DFT results

MACE-MPA-0 (machine-learned potential) predicts that Zr7HfC4N [R3m, no. 160] has a volume of 15.7 Å³ per atom.
PBEsol predicts that CuMn5Ge2 [Amm2, no. 38] has a magnetic moment of 1.06 μB/atom.
Measurements on C15H10O2 (P-1) find a = 3.89, b = 9.384, c = 14.852 Å (single crystal, 296 K, single-crystal X-ray diffraction, on the paper's own axes). HSE06+D3 predicts that C15H10O2 [P-1, no. 2] (at 4.5 GPa) has an a of 3.454 Å, a unit-cell parameter b of 8.928 Å, a length of lattice vector c of 14.19 Å, a density ρ of 1.750 g cm⁻³, an average nearest-neighbor distance of 1.144 Å and a shortest C–X distance (X in the first shell) of 1.075 Å.
r2SCAN gives PbCd4S3Te2 [Cm, no. 8] a formation energy from the elements of -0.58 eV/atom.
r2SCAN+rVV10 predicts that Sn3SSe5 [Cm, no. 8] has a formation energy from the elements of -0.46 eV/atom.
PBEsol gives Fe2NbSr3S9 [P-3m1, no. 164] a volume of 20.0 Å³ per atom.
HSE06 predicts that NiCoVSi3 [R3m, no. 160] has a calculated min. direct gap of 1.374 eV and a median energy of optical transitions of 3.059 eV.
rVV10 predicts that C13H16Ru [P-1] (at 4 GPa) (remark: without LO-TO splitting) has a highest Γ-point phonon frequency of 3170 1/cm.
MACE-MPA-0 (machine-learned potential) predicts that Co2AuSn [P4/mmm] (remark: without LO-TO splitting) has a highest Γ-point phonon frequency of 192 1/cm.
HSE06 predicts that NbSnPtSe6 [R3] (remark: doubtful: it includes the strain energy of another functional's geometry) has a formation energy from the elements of -0.51 eV/atom.
rev-vdW-DF2 predicts that TiIn2Se3 [P21/m, no. 11] (on the lattice of In2HfSe3) has an average nearest-neighbor distance of 2.707 Å and a mean bond length between the Ti site and its 6 nearest neighbours of 2.623 Å.
PBEsol predicts that La3BaTe4 [Cmmm, no. 65] has a formation energy from the elements of -1.62 eV/atom.
rev-vdW-DF2 predicts that N (elemental nitrogen) [C2/m, no. 12] has an electron effective mass m* of 2.02 m_0.
HSE06 predicts that Zn2AuMgGe [I4mm, no. 107] has a formation energy from the elements of -0.18 eV/atom.
r2SCAN predicts that In2CoCa [Cmcm, no. 63] has a formation energy from the elements of -0.19 eV/atom.
PBEsol predicts that AgCu2Bi4 [R-3m] has a softest optical mode frequency at q = 0 (negative if unstable) of 48.81 1/cm.
AM05 gives Al4Pd2CaSrSi2 [C2, no. 5] (+2.4% biaxial strain in the (100) plane) an electronic density of states near the Fermi level (within about 0.2 eV) of 0.294 states/eV per atom.
SCAN0 gives In2Ba3O5Se [P4/mmm, no. 123] a calculated E_gap of 2.52 eV.
r2SCAN predicts that Cu2YbLiP2 [P-3m1, no. 164] has a formation energy from the elements of -0.83 eV/atom.
Measurements on CoFe2Ge (F-43m) find a saturation moment per atom of 1.35 μB (polycrystal, 5 K, SQUID magnetometry at 5 T). r2SCAN gives CoFe2Ge [F-43m, no. 216] (remark: doubtful: the result may have an error that comes from the set-up or the analysis) a magnetic moment of 1.45 μB/atom.
HSE06 predicts that Mn2NbTe6 [C2/m, no. 12] (on the lattice of NbTi2Te6) has a calculated E_gap of 0.00 eV.
PET-MAD-S 1.6 (machine-learned potential) gives AgAuCl6 [P312, no. 149] (+2.25% biaxial strain in the (0001) plane) an energy relative to the unstrained structure of 3.546 meV per atom and a mean in-plane stress (negative in compression) of 1.026 GPa.
rVV10 gives C34H44 [P-1, no. 2] (at 0.5 GPa) (remark: doubtful: the cell isn't fully relaxed) a harmonic mean of the directional hole effective masses of 6.649 m_0.
r2SCAN gives EuI2 (europium diiodide) [Pnma, no. 62] a bulk modulus B of 17 GPa.